{"compound": "LaIrPb3 intermetallic", "space_group": "I4mm, No. 107", "method": "PBEsol", "calculated energy gap [eV]": 0.00}
{"compound": "Na2AlBC2", "space_group": "P-6m2, No. 187", "system": "pressurized to 2 GPa", "method": "LAK", "remark": "doubtful: the cell isn't fully relaxed", "calculated energy gap [eV]": 0.10}
{"compound": "MnFeCo3Ni3 intermetallic", "space_group": "P4mm, No. 99", "system": "(001)-plane biaxial strain: +2.25%", "method": "PBEsol", "calculated energy gap [eV]": 0.00}
{"compound": "CdSe (cadmium selenide)", "space_group": "P63/mmc, No. 194", "method": "r2SCAN", "calculated energy gap [eV]": 0.55, "experiment": "CdSe (P63mc): band gap 1.7 eV (300 K)"}
{"compound": "ordered Sn0.5Si0.5O2", "space_group": "P-3m1, No. 164", "method": "r2SCAN", "calculated energy gap [eV]": 2.50}
{"compound": "ordered Ge0.9375Si0.0625", "space_group": "Pm, No. 6", "system": "pressurized to 2 GPa", "method": "PBEsol", "remark": "doubtful: the gap is so narrow that the bands may be crossed or inverted", "calculated energy gap [eV]": 0.05}
{"compound": "InGa5P6 (indium gallium phosphide)", "space_group": "Cm, No. 8", "method": "PBEsol", "calculated energy gap [eV]": 1.35}
{"compound": "Hf3MoC4 (hafnium molybdenum carbide)", "space_group": "Pm-3m, No. 221", "method": "PBE", "calculated energy gap [eV]": 0.00}
{"compound": "LiH (lithium hydride)", "space_group": "Fm-3m, No. 225", "system": "(001)-plane biaxial strain: -2%", "method": "mBJ", "calculated energy gap [eV]": 4.52}
{"compound": "body-centered tetragonal ZnO", "method": "HSE06@PBE", "calculated energy gap [eV]": 2.47, "experiment": "ZnO (P63mc): band gap 3.4 eV"}
{"compound": "GeMgO2", "space_group": "P21/m", "method": "PW91", "calculated energy gap [eV]": 2.18}
{"compound": "CuTe (copper telluride)", "system": "free-standing 2D crystal, strained +0.5% along both in-plane axes", "method": "PBE+D3", "calculated energy gap [eV]": 0.00}
{"compound": "HfMoN", "space_group": "Pmn21", "method": "r2SCAN", "calculated energy gap [eV]": 0.00}
{"compound": "Ba2TiSnO6 (barium titanium tin oxide)", "space_group": "P4/mmm, No. 123", "system": "(100)-plane biaxial strain: +1.6%", "method": "PBEsol", "calculated energy gap [eV]": 1.72}
{"compound": "TaSbO5", "space_group": "Pmmm, No. 47", "method": "HSE06", "calculated energy gap [eV]": 2.11}
{"compound": "SiP", "system": "free-standing 2D crystal", "method": "HSE06@PBE", "calculated energy gap [eV]": 2.58}
{"compound": "Cd6SSe5", "space_group": "R3", "method": "BLYP", "calculated energy gap [eV]": 0.63}
{"compound": "Pb3ZrSn2O9 (lead zirconium tin oxide)", "space_group": "P-3m1, No. 164", "system": "lattice parameters set to Pb3ZrTi2O9 values", "method": "PBE0", "calculated energy gap [eV]": 4.63}
{"compound": "TiNiSi", "space_group": "F-43m", "system": "+1.6% uniaxial strain along [111]", "method": "mBJ", "calculated energy gap [eV]": 0.64}
{"compound": "FeNi7 intermetallic", "space_group": "Fm-3m, No. 225", "method": "PBE", "calculated energy gap [eV]": 0.00}
{"compound": "HfZr2SiO8", "space_group": "Amm2, No. 38", "system": "lattice parameters set to HfZr2GeO8 values", "method": "WC", "calculated energy gap [eV]": 3.33}
{"compound": "TiGeO4", "space_group": "Cmmm, No. 65", "method": "HSE03", "calculated energy gap [eV]": 2.65}
{"compound": "cubic perovskite RbCdCl3", "method": "PW91", "calculated energy gap [eV]": 1.75}
{"compound": "ordered GeZr0.5Ti0.5O3", "space_group": "P4mm, No. 99", "method": "WC", "calculated energy gap [eV]": 1.35}
{"compound": "BiSbSTe2", "space_group": "R3m", "method": "HSE06", "calculated energy gap [eV]": 0.47}
{"compound": "TaN (tantalum nitride)", "space_group": "I41md, No. 109", "system": "-1.5% biaxial strain in (110), no Poisson relaxation", "method": "r2SCAN", "calculated energy gap [eV]": 0.80, "experiment": "unstrained TaN (ε, hexagonal B35): band gap 0 eV (a metal, no gap)"}
{"compound": "SrPtSb", "space_group": "P-6m2", "system": "+1.5% biaxial strain in the (0001) plane", "method": "PBEsol", "calculated energy gap [eV]": 0.00}
{"compound": "ordered Sn0.5Ge0.1Si0.4", "space_group": "Imm2, No. 44", "system": "(001)-plane biaxial strain: -3%", "method": "PW91", "calculated energy gap [eV]": 0.17}
{"compound": "La5Pb3 intermetallic", "space_group": "P63/mcm, No. 193", "system": "(0001)-plane biaxial strain: +1.2%", "method": "r2SCAN", "calculated energy gap [eV]": 0.00}
{"compound": "RuNi intermetallic", "space_group": "P4/nmm, No. 129", "method": "PBE", "calculated energy gap [eV]": 0.00}
{"compound": "Ba2AsTaO6", "space_group": "Fm-3m, No. 225", "method": "PW91", "calculated energy gap [eV]": 2.47}
{"compound": "AuAg2NiIn", "space_group": "R3m", "method": "PBEsol", "calculated energy gap [eV]": 0.00}